DFT results

Formula, Symmetry, Case, Method, Remark, Result, measured
tetragonal Zr3ScPt4Pd8, #139, -, DFT-r2SCAN, -, density of states within about 0.4 eV of the Fermi energy 0.197 states/eV per atom, -
In2BiS4, Imma, +1.5% uniaxial strain along [010], MS-PBEl, "doubtful: the average over energy may be far from the value at the Fermi level itself, and can even change the other way", density of states within about 0.4 eV of the Fermi energy 0.251 states/eV per atom, -
tetragonal YFe2Al2, #139, non-spin-polarized, AM05, -, density of states within about 0.4 eV of the Fermi energy 1.146 states/eV per atom, -
monoclinic Tl2BiO5, #15, -, SCAN+rVV10, -, density of states within about 0.4 eV of the Fermi energy 0.193 states/eV per atom, -
orthorhombic Zr2MnCu, #71, "(001) biaxial strain, ε = +1.5%", SG4, -, density of states within about 0.4 eV of the Fermi energy 0.912 states/eV per atom; E_strain 4.079 meV per atom; average in-plane stress (tensile positive) 2.975 GPa, -
monoclinic NbSn2PtTe7Se, #6, -2.25% axial strain in the [001] direction, DFT-PBEsol, -, density of states within about 0.4 eV of the Fermi energy 0.556 states/eV per atom; E_strain 2.754 meV per atom; uniaxial normal stress (compression negative) -1.349 GPa, -
monoclinic In3TiSn2O6, #12, -, DFT-PBEsol, -, density of states within about 0.4 eV of the Fermi energy 0.198 states/eV per atom, -
trigonal Ta3VS6Se2, #156, -, DFT (LDA), -, density of states within about 0.4 eV of the Fermi energy 0.635 states/eV per atom; spin polarization P close to the Fermi level -3.52 %; maximum site-projected spin moment 0.703 μ_B, -
Nb4MoGa, P4/mcc, -, WC, -, density of states within about 0.4 eV of the Fermi energy 1.107 states/eV per atom, -
trigonal Mn3Si2Te6, #163, -, DFT-r2SCAN, not the ground state, density of states within about 0.4 eV of the Fermi energy 0.233 states/eV per atom; spin polarization P close to the Fermi level 32.38 %; maximum site-projected spin moment 4.309 μ_B, "ordered moment = 4.2 μB (single crystal, for Mn, 4 K, single-crystal neutron diffraction)"
orthorhombic SnSi6C3Ge4, #44, -, DFT (LDA), -, density of states within about 0.4 eV of the Fermi energy 0.132 states/eV per atom, -
Hf5S2Se6Te2, P3m1, +1.2% biaxial strain in the (0001) plane, DFT (LDA), -, density of states within about 0.4 eV of the Fermi energy 0.217 states/eV per atom, -